With DFT-PBEsol, we obtain for NbAs (space group I41md, tetragonal) (remark: without LO-TO splitting) a top zone-centre optical mode of 268 cm-1. Experimentally, it has a highest zone-centre phonon of 268 cm⁻¹ (at room temperature, by Raman spectroscopy, on a single crystal).

With MACE-MPA-0 (machine-learned potential), we obtain for Co4WNb (space group F-43m, cubic) (ε_[001] = -3%, uniaxial) a strain energy per atom of 7.892 meV/atom and a σ (uniaxial, tension positive) of -6.780 GPa.

Calculations on LuZrNbAl (space group Pmm2) with PET-MAD-S 1.6 (machine-learned potential) yield an atomic volume of 21.0 Å3/atom.

With PET-OMat-S (machine-learned potential), we obtain for L11 PdPt (space group R-3m, rhombohedral) (-3% biaxial strain in (0001), no Poisson relaxation) a strain energy per atom of 46.47 meV/atom and a ⟨σ∥⟩ (tension positive) of -17.53 GPa.

Calculations on Mo4W3 (space group R-3m, rhombohedral) with DFT-PBEsol yield a DOS within ~0.2 eV of EF of 0.779 states/eV per atom.

With PBE+D3(BJ), we obtain for AuGa3In2As6 (space group P3m1, trigonal) a DOS within ~0.4 eV of EF of 0.255 states/eV per atom.

With DFT-PBEsol, we obtain for Ga2InAs2Sb (space group P3m1, trigonal) (+1.5% (0001) biaxial strain) an atomic volume of 27.1 Å3/atom.

With DFT (LDA), we obtain for Al10CoMo (space group R-3, rhombohedral) (ε_[1-100] = -1%, uniaxial) a c-axis length of 25.72 angstrom, a volumetric mass density of 4.060 g/cm³, an average nearest-neighbor distance of 2.637 angstrom, a shortest Mo–X distance (X in the first shell) of 2.694 angstrom, a longest Mo bond length in the first coordination shell of 2.806 angstrom and an avg. transverse strain εT of 0.326 %.

With DFT-PBE, we obtain for a 2D form of TiO2 a hole conductivity effective mass (directional harmonic mean) of 2.137 m0.

Calculations on cubic ZrBaO3 with DFT-PBEsol (remark: without LO-TO splitting) yield a top zone-centre optical mode of 502 cm-1. As measured, it has a highest zone-centre phonon of 516 cm⁻¹ (cubic perovskite, single crystal, infrared reflectivity with Kramers-Kronig analysis).

With DFT-PBEsol, we obtain for MnP-type NiGe (ε_[100] = +2.4%, uniaxial) a lattice parameter along the a axis of 5.448 angstrom, a b of 3.394 angstrom, a c-axis length of 5.706 angstrom, a volumetric mass density of 8.266 g/cm³, an average nearest-neighbor distance of 2.332 angstrom and a shortest Ge–X distance (X in the first shell) of 2.332 angstrom. Experimentally, NiGe (Pnma) has a = 5.381, b = 3.428, c = 5.811 Å (diffraction, on the paper's own axes).

With r2SCAN+rVV10, we obtain for PbSiSb2 (space group R3m, rhombohedral) a DOS within ~0.2 eV of EF of 0.176 states/eV per atom and a mean Fermi velocity ⟨vF⟩ of 4.275 10⁵ m/s.

Calculations on a 2D form of ReMoSe4 with DFT-r2SCAN yield a DOS within ~0.2 eV of EF of 0.457 states/eV per atom.

Calculations on PtPdGe2 (space group Pmc21, orthorhombic) with DFT-PBE yield an atomic volume of 16.9 Å3/atom.

With DFT-PBE, we obtain for MoWO6 (space group P4/mmm, tetragonal) an atomic volume of 13.9 Å3/atom.

With DFT-PBEsol, we obtain for C14 Fe2Hf a volumetric mass density of 11.94 g/cm³, an average nearest-neighbor distance of 2.555 angstrom, a lattice parameter along the a axis of 4.854 angstrom, a c-axis length of 7.913 angstrom and a mean Hf-site bond distance (CN = 16) of 2.875 angstrom. Experimentally, it has a = 4.978, c = 8.137 Å (MgZn2 type (C14)).